Simulation summary

With GGA-PBE, we obtain for MnAl [Pm-3m] a cell volume per atom of 12.9 Å³ per atom.
Calculations on delta-HfN with GGA-PBE yield a density of states within about 0.2 eV of the Fermi energy of 0.316 states/eV per atom, a Fermi-surface average of v$_F$ of 10.57 10⁵ m/s, a G$_H$ of 156.7 GPa, a Young's modulus E in the Hill approximation of 394.4 GPa, a second-order elastic constant C$_{11}$ of 592.6 GPa and a second-order elastic constant C$_{12}$ of 111.7 GPa. In the lab, HfN (Fm-3m) shows a shear modulus of 202 GPa (cubic), a Young's modulus of 420 GPa (ceramic, 298 K, stoichiometric, porosity unknown), a C11 of 679 GPa (rock salt) and a C12 of 119 GPa (295 K, neutron scattering).
Calculations on ferroelectric LiTaO$_3$ with GGA-PBEsol yield an average electron effective mass of 0.98 m0.
With PET-OMAD-S (machine-learned potential), we obtain for Al$_3$AsSb$_2$ [P3m1, No. 156] a second-order elastic constant C$_{44}$ of 25.92 GPa.
Calculations on ordered In$_{0.6}$Al$_{0.4}$N [Imm2, No. 44] with MACE-MPA-0 (machine-learned potential) yield a cell volume per atom of 13.5 Å³ per atom.
Calculations on LaVBiO6 [P-31c] with PBE+U yield a maximum site-projected spin moment of 0.300 μB.
Calculations on Y3LiAg2Mg3 [Amm2] with PET-OMAD-S (machine-learned potential) (remark: without LO-TO splitting) yield a top zone-centre optical mode of 322 1/cm.
With GGA-PBE, we obtain for CoZrP$_2$ [P4/nmm, No. 129] (uniaxial [001] strain of +3%, laterally clamped) a nearest-neighbor distance averaged over all atoms of 2.456 Å, a shortest bond length from P to its first coordination sphere of 2.252 Å and a maximum first-shell P–neighbour separation r$_{max}$ of 2.783 Å.
With GGA-PBEsol, we obtain for ordered Sn$_{0.875}$Si$_{0.125}$ [Cm, No. 8] an enthalpy of formation of 0.07 eV per atom.
Calculations on Ba$_2$SrTi$_3$O$_9$ [Amm2, No. 38] (+1.6% equibiaxial strain in (001)) with GGA-PBEsol yield a cell volume per atom of 12.7 Å³ per atom.
With rigid-ion Morse (force field), we obtain for CaTiSiO5 [C2/c] (+4.5% biaxial strain in the (100) plane) a cell volume per atom of 12.5 Å³ per atom. Experiment gives unstrained CaTiSiO5 (C2/c) a volume of 11.49 Å³/atom (diffraction).
With r²SCAN, we obtain for Ca$_3$MnNb$_2$O$_9$ [P$\bar{3}$m1, No. 164] a net spin moment of 0.33 μB/atom.